Simulation summary

compound, symmetry, case, method, remark, result, lab value
SrMgSe2, R-3m, -, PBEsol, -, elastic stiffness constant C13 35.17 GPa; elastic stiffness constant C33 93.61 GPa; elastic stiffness constant C44 34.85 GPa; isotropic Poisson ratio (VRH) 0.263; longitudinal sound speed in the polycrystalline material 4.559 km s⁻¹; v_t (polycrystal) 2.587 km s⁻¹, -
BaAlGa3O7, P63, -, PBEsol, -, static relative permittivity 11, -
BaMg2Ag4Zn, R-3m, -, PBEsol, -, electronic density of states near the Fermi level (within about 0.4 eV) 0.426 states/eV per atom, -
TaSnS4, C2/m, "sheet, 5 layers thick", HSE06+D3(BJ), -, theoretical band-gap energy 0.0 eV, -
Hf2Nb2CN3, P4/mmm, "neutral N vacancy (next to 4 Hf and 2 Nb), 32-atom cell", PBEsol, -, electronic density of states near the Fermi level (within about 0.4 eV) 0.384 states/eV per atom, -
RhPoAt, C2/m, "sheet, 1 ML", rVV10, -, cleavage energy E_cl 0.5 J m⁻², -
BaTeI, Immm, -, PBEsol+D3(BJ), doubtful: it includes the strain energy of another functional's geometry, ΔE_f -1.6 eV atom⁻¹, -
SrPb3Sb2O, Imm2, -, SevenNet-0 (machine-learned potential), doubtful: it relaxed to a cell whose proportions differ from the given one's by over 8%, ΔE_f -0.6 eV atom⁻¹, -
ZrNb3CN3, P3m1, "neutral carbon-on-nitrogen antisite (C_N) (site 1 of 3), 32 atoms/cell", PBEsol, -, electronic density of states near the Fermi level (within about 0.4 eV) 0.380 states/eV per atom, -
RuCo2Ga4, I4/mmm, -, r²SCAN, -, unit-cell edge length a 5.739 Å; c lattice constant 5.823 Å; crystal density 8.619 g/cm3; average nearest-neighbor distance ⟨d_NN⟩ 2.497 Å; mean bond length at the Ru site for 8-fold coordination 2.497 Å, -
ordered Ba0.5Sr0.5Mg2, F-43m, "neutral missing strontium atom (v_Sr), 24-atom supercell, referenced to the pure elements", HSE06, doubtful: it includes the strain energy of another functional's geometry, defect formation energy 1.6 eV, -
Ti5Al2CN2, R-3m, "Bi substituting for Ti (next to 6 N), 1 in 20", r²SCAN+rVV10+SOC, -, electronic density of states near the Fermi level (within about 0.4 eV) 0.441 states/eV per atom, -
Nb2TeSe5, Pm, -, rev-vdW-DF2, -, electronic density of states near the Fermi level (within about 0.4 eV) 0.391 states/eV per atom, -
Cs2PbZn2S4(010) slab, C2/m, film 4.0 angstroms in thickness, HSE06, -, average nearest-neighbor distance ⟨d_NN⟩ 2.540 Å; extent of the slab's atomic coordinates along the surface normal 2.663 Å; minimum nearest-neighbour distance 2.216 Å, -
ordered Zr0.625Ti0.375N, Cmm2, "neutral missing zirconium atom (v_Zr) (site 4 of 4), 32-atom supercell, referenced to the pure elements", vdW-DF3-opt1, doubtful: it includes the strain energy of another functional's geometry, defect formation energy 3.4 eV, -
Pd3Zn2Al2, R-3m, -, HSE06, -, electronic density of states near the Fermi level (within about 0.2 eV) 0.200 states/eV per atom, -
Ru2Ni3CuAl6, P4mm, "neutral nickel-on-copper antisite (Ni_Cu), 48-atom supercell, referenced to the pure elements", r²SCAN, -, defect formation energy -0.8 eV, -
Ba3Se2Po, P-3m1, "(10-10) surface, 4.1 Å film", PBEsol, -, electron affinity 2.4 eV, -
Cd4Hg2SeSTe4, C222, -, PBEsol, -, v_t (polycrystal) 1.484 km s⁻¹; elastic-constant Debye temperature T_D 157.3 K, -
Sc₂Rh₅ZnB₂, P4/mbm, "neutral B antisite on the Zn site, supercell of 40 atoms", r²SCAN+SOC, -, electronic density of states near the Fermi level (within about 0.4 eV) 0.335 states/eV per atom, -
potassium hexafluoroarsenate (KAsF6), C2/m, -, PBEsol, -, cell volume per atom 16 Å³/atom, "KAsF6 (R-3): volume = 14.17 Å³/atom (291 K, diffraction)"
TaNi4Al5, P4/mmm, -, SCAN+rVV10, doubtful: it includes the strain energy of another functional's geometry, ΔE_f -0.7 eV atom⁻¹, -
Ti3CuAl2, P2/m, "cobalt-for-copper substitution (Co_Cu), 1 out of 4", HSE06, -, substitution energy E_sub 0.4 eV, -
Zr2AuAl2(100) slab, P4/mbm, film 13.1 angstroms in thickness, r²SCAN, -, electronic density of states near the Fermi level (within about 0.2 eV) 0.476 states/eV per atom, -
ordered Cs0.75Rb0.25ScS2, R3m, -, PBEsol, -, "relative permittivity ε_r (electronic contribution, averaged over directions) 6.051; long-wavelength index of refraction (isotropic average) 2.460", -
CdNiF4, Cmmm, "(100) surface, 10.4 Å film", r²SCAN+rVV10, -, IP 7.7 eV, -
GaAlNP(11-20) slab, P3m1, film 7.0 angstroms in thickness, r²SCAN, -, electron affinity 4.1 eV, -
Cs2NiBr5(100) slab, I4mm, film 7.5 angstroms in thickness, HISS, -, electron affinity 5.9 eV, -
Y2PdGe2, P4/mbm, "(100) surface, 10.1 Å film", r²SCAN+SOC, -, electronic density of states near the Fermi level (within about 0.2 eV) 0.540 states/eV per atom, -
LaCoIn5, P4/mmm, "zirconium-for-lanthanum substitution (Zr_La), 1 out of 4", AM05, doubtful: it includes the strain energy of another functional's geometry, substitution energy E_sub 1.1 eV, -
Na3BiO4(110) slab, P2/c, film 8.5 angstroms in thickness, r²SCAN, doubtful: the cell's symmetry or starting geometry may have kept it from a lower structure, surface energy σ 1.3 J m⁻², -
MgCd2ZnO4, C2/m, "(010) surface, 4.7 Å film", r²SCAN, -, theoretical band-gap energy 0.0 eV, -